r²SCAN predicts that tetragonal Zr2GeSiSe2 (P-4m2) has an E_form of -1.19 eV per atom. r2SCAN+rVV10 gives trigonal Ta3HfGe2C3 (P3m1) an E_form of -0.62 eV per atom. r2SCAN+rVV10 gives Ruddlesden-Popper strontium orthotitanate an E_form of -3.42 eV per atom. Experimentally, it has a formation enthalpy of -2288 kJ/mol (298 K, Kubaschewski's thermochemical tables). r²SCAN predicts that WNiB (Cmcm) (no spin) has an E_form of -0.28 eV per atom.